TiTa2Nb2 in #12; PET-OMAD-S (machine-learned potential); ΔH_f: 0.02 eV atom⁻¹
ordered CaSe0.25Te0.75 in #65; GGA-PBEsol; static dielectric constant: 12.9
CaNb2O6 (calcium metaniobate) in #12, +0.5% isotropic strain within the (001) plane; GGA-PBEsol (remark: without LO-TO splitting); highest optical phonon frequency at Γ: 847 cm⁻¹; vs experiment: unstrained CaNb2O6 (Pbcn): highest zone-centre phonon 904 cm⁻¹ (powder, FT-Raman at room temperature)
ordered GaTe0.75Se0.25 in #156; rVV10; lowest zone-centre optic mode frequency (negative when imaginary): 16.80 cm⁻¹
YZrIr2Al in #119, +1.2% [001] uniaxial strain; r2SCAN meta-GGA; theoretical band-gap energy: 0.00 eV
ZrNiAl-type LaPdSn, +4.5% [11-20] uniaxial strain; r2SCAN meta-GGA; cell volume per atom: 24.5 Å³ per atom
K3ScNb2O8 in #164, in the unit cell of K3LuNb2O8; r2SCAN meta-GGA (remark: without LO-TO splitting); highest optical phonon frequency at Γ: 888 cm⁻¹
CsWBr6 in R-3m; HSE06 hybrid DFT; theoretical band-gap energy: 0.00 eV
CaNiCuSi in P63mc; r2SCAN meta-GGA; basal-plane ρ_e-ph at 300 K: 6.137 μΩ cm; e-ph resistivity at 300 K (I ∥ c): 72.01 μΩ cm; λ_ep: 0.234; electronic MFP λ_e (T = 300 K): 15.35 nm
Ba4Pt2ZnCuSb4 in Imm2; HSE06 hybrid DFT; cell volume per atom: 30.1 Å³ per atom
Li5PS in #123, +1.6% [001] uniaxial strain; PET-MAD-S 1.6+D3(BJ) (machine-learned potential); cell volume per atom: 13.8 Å³ per atom
PdPt5Fe2 in #139; r2SCAN+rVV10 (remark: not the ground state); magnetization M: 1.17 μ_B/atom